Computed values

L10 NiFe, under 9 GPa pressure
functional: PBE
volume: 11 Å^3/atom
experimental value: NiFe (P4/mmm) at ambient pressure: volume = 11.49 Å³/atom (diffraction)

marcasite FeTe2
functional: PW91
volume: 21 Å^3/atom
experimental value: volume = 21.44 Å³/atom (diffraction)

trigonal Cu4InGa3O8 [P-3m1, no. 164]
functional: PBE
calculated smallest direct gap: 1.078 eV

trigonal CoPt2Ni [P3m1, no. 156], under biaxial strain of -1.5% in the (0001) plane
functional: LDA
electronic DOS in a window of about ±0.2 eV centered on the Fermi energy: 1.191 states/eV per atom
avg. Fermi velocity vF: 3.237 10⁵ m/s
spin polarization ratio near the Fermi energy: -65.38 %
maximum local spin moment: 1.883 Bohr magnetons